First-principles data

| Crystal | Space group | Theory | Remark | Result | lab value |
|---|---|---|---|---|---|
| GeLiNdO<sub>4</sub> | Pbcn | hybrid DFT (HSE06) | - | average volume per atom 11.7 Å³/atom | volume = 11.72 Å³/atom (diffraction) |
| AlCo<sub>3</sub>Mn<sub>2</sub> | P-3m1 | DFT (r2SCAN) | the magnetic order is undecided | magnetic moment 1.34 Bohr magnetons per atom | - |